{"formula": "YSc4AlN6", "sg": "P4mm", "xc": "PBEsol", "mean density of states in a window of roughly ±0.4 eV centred on EF [states/eV per atom]": 0.037}
{"formula": "NaTe2O6", "sg": "Fd-3m", "xc": "MACE-MPA-0 (machine-learned potential)", "softest optical mode frequency at q = 0 (negative if unstable) [1/cm]": -48.10}
{"formula": "cubic PbTiO3", "sg": "Pm-3m", "xc": "PBE", "bulk modulus [GPa]": 175, "expt.": "PbTiO3 (tetragonal perovskite, P4mm): bulk modulus = 85.7 GPa (X-ray diffraction)"}
{"formula": "TiTaRu2", "sg": "P4/mmm", "case": "uniaxial [001] strain of +1%", "xc": "PBE", "mean density of states in a window of roughly ±0.2 eV centred on EF [states/eV per atom]": 0.822, "mean carrier speed at the Fermi energy [10⁵ m/s]": 3.160, "E(ε) − E(0) [meV atom⁻¹]": 0.287, "uniaxial stress (+ tensile, − compressive) [GPa]": 1.070}
{"formula": "PdAu", "sg": "R-3m", "case": "under biaxial strain of -0.5% in the (0001) plane", "xc": "PBEsol", "perpendicular strain ε⊥ along the (0001) normal [%]": 0.520}
{"formula": "AgMn3Fe2O8", "sg": "R3m", "case": "P = 3 GPa", "xc": "r2SCAN", "magnetization M [μB/atom]": 1.14}
{"formula": "TiMnN", "sg": "I-4m2", "xc": "r2SCAN", "magnetization M [μB/atom]": 0.96}
{"formula": "Mo3Co", "sg": "P4/mmm", "xc": "LDA (VWN)", "mean density of states in a window of roughly ±0.2 eV centred on EF [states/eV per atom]": 1.278, "mean carrier speed at the Fermi energy [10⁵ m/s]": 3.240, "degree of spin polarisation around EF [%]": -16.99, "highest spin moment of any atom [μ_B]": 1.212}
{"formula": "FeMn2CSn", "sg": "P4/mmm", "case": "P = 8 GPa", "xc": "PBEsol", "calculated bandgap energy [eV]": 0.00}
{"formula": "GaAlPSb", "sg": "Pmm2", "xc": "HSE06", "remark": "doubtful: the step to a band edge, which was taken from another method's bands, may not hold here", "calculated bandgap energy [eV]": 1.00}
{"formula": "InAlO3", "sg": "Pm-3m", "xc": "PBEsol", "mean atomic volume [Å^3/atom]": 9.9}
{"formula": "Cu3Mg2CdAs4", "sg": "P-42m", "xc": "PBEsol", "mean atomic volume [Å^3/atom]": 19.9}
{"formula": "Sn2Mo2SSe7", "sg": "P3m1", "xc": "r2SCAN+rVV10", "mean density of states in a window of roughly ±0.4 eV centred on EF [states/eV per atom]": 0.399}
{"formula": "MgZn7O8", "sg": "Pm", "xc": "PBEsol", "calculated direct band gap [eV]": 0.924}
{"formula": "cubic perovskite RbZnF3", "sg": "Pm-3m", "xc": "SevenNet-0 (machine-learned potential)", "mean atomic volume [Å^3/atom]": 14.7, "expt.": "RbZnF3 (P63/mmc): volume = 14.50 Å³/atom (diffraction)"}
{"formula": "CoPdPt2Ni4", "sg": "Pmmm", "xc": "SevenNet-l3i5 (machine-learned potential)", "Hill-averaged shear modulus GH [GPa]": 74.08, "E_VRH [GPa]": 200.0, "Poisson's ratio from the Hill-averaged bulk and shear moduli": 0.350, "longitudinal sound velocity vl (polycrystalline) [km/s]": 4.982, "polycrystalline transverse sound velocity [km/s]": 2.395, "elastic Debye temperature θD [K]": 343.6}
{"formula": "ZrSiO4", "sg": "F-43m", "xc": "GLLB-SC", "remark": "doubtful", "harmonic mean of the directional hole effective masses [m_e]": 2.748}
{"formula": "alpha-CsCl", "sg": "Pm-3m", "case": "+1% (111) biaxial strain, out-of-plane dimension fixed", "xc": "PBE0@PBE", "calculated bandgap energy [eV]": 7.44, "expt.": "unstrained CsCl (Pm-3m): band gap = 8.3 eV"}
{"formula": "post-perovskite MgGeO3", "xc": "PBEsol", "volumetric mass density [g cm⁻³]": 5.252, "average nearest-neighbour interatomic distance [angstrom]": 1.936, "unit cell dimension a [angstrom]": 2.820, "b lattice parameter [angstrom]": 9.364, "lattice parameter c [angstrom]": 6.940, "minimum distance from Mg to any other atom [angstrom]": 2.033, "expt.": "MgGeO3 (ilmenite, R-3): density = 4.97 g/cm³"}
{"formula": "MgO", "sg": "Fm-3m", "case": "+2.4% biaxial strain in the (001) plane, other dimensions held", "xc": "PBEsol", "softest optical mode frequency at q = 0 (negative if unstable) [1/cm]": 321.9, "⟨ε∞⟩": 3.229, "zero-frequency electronic refractive index (directional average)": 1.797, "birefringence Δn (ne − no)": -0.017, "expt.": "unstrained MgO (Fm-3m): refractive index = 1.735 (at 589 nm); unstrained MgO (rocksalt, Fm-3m): electronic permittivity = 2.95 (single crystal, 295 K, infrared reflectance)"}
{"formula": "W3GaC", "sg": "Pm-3m", "xc": "PBEsol", "softest optical mode frequency at q = 0 (negative if unstable) [1/cm]": 65.56}
{"formula": "NaLaNi4Si2", "sg": "P-6m2", "xc": "LDA", "mean atomic volume [Å^3/atom]": 16.4}
{"formula": "4H-SiC", "case": "P = 8 GPa", "xc": "PBE0@PBE", "calculated direct band gap [eV]": 5.077, "expt.": "SiC (3C, F-43m) at ambient pressure: smallest direct gap = 6.0 eV (298 K)"}
{"formula": "AgAu3O2", "sg": "R-3m", "case": "+1.5% biaxial strain in the (0001) plane", "xc": "revPBE", "harmonic mean of the directional hole effective masses [m_e]": 0.457, "E(ε) − E(0) [meV atom⁻¹]": 1.933, "mean in-plane stress (negative in compression) [GPa]": 0.902}
{"formula": "SrZrO3", "sg": "Cmcm", "xc": "PBEsol", "unit cell dimension a [angstrom]": 8.125, "b lattice parameter [angstrom]": 8.224, "lattice parameter c [angstrom]": 8.188, "volumetric mass density [g cm⁻³]": 5.508, "average nearest-neighbour interatomic distance [angstrom]": 2.182, "minimum distance from Zr to any other atom [angstrom]": 2.083, "expt.": "SrZrO3 (Pnma): density = 5.48 g/cm³"}
{"formula": "PbZnSeTe", "sg": "P3m1", "xc": "GW (G0W0 from PBE)", "calculated direct band gap [eV]": 1.993}
{"formula": "WTeO6", "sg": "R-3", "xc": "PBE", "heat of formation [eV per atom]": -1.46}
{"formula": "PtRhCu2", "sg": "C2/m", "xc": "SevenNet-0 (machine-learned potential)", "heat of formation [eV per atom]": -0.06}
{"formula": "beta-Si3N4", "sg": "P6_3/m", "case": "initial structure: P63/m", "xc": "vdW-DF-cx", "remark": "doubtful: it includes the strain energy of another functional's geometry", "energy relative to the P31c phase [meV atom⁻¹]": -3.35}
{"formula": "VGe2Sb", "sg": "R3m", "case": "-1.6% biaxial strain in the (0001) plane", "xc": "PBEsol", "unit cell dimension a [angstrom]": 3.574, "lattice parameter c [angstrom]": 20.38, "volumetric mass density [g cm⁻³]": 7.026, "average nearest-neighbour interatomic distance [angstrom]": 2.561, "minimum first-shell distance around Ge [angstrom]": 2.509, "first-shell Ge bond distance (max.) [angstrom]": 2.993}
{"formula": "TiMoC2", "sg": "Pmm2", "xc": "PBE", "mean density of states in a window of roughly ±0.2 eV centred on EF [states/eV per atom]": 0.847, "mean carrier speed at the Fermi energy [10⁵ m/s]": 2.610}
{"formula": "α-Rh2O3", "case": "+1.5% (10-10) biaxial strain, out-of-plane dimension fixed", "xc": "revTPSS", "remark": "doubtful", "effective mass of electrons [m_e]": 2.45}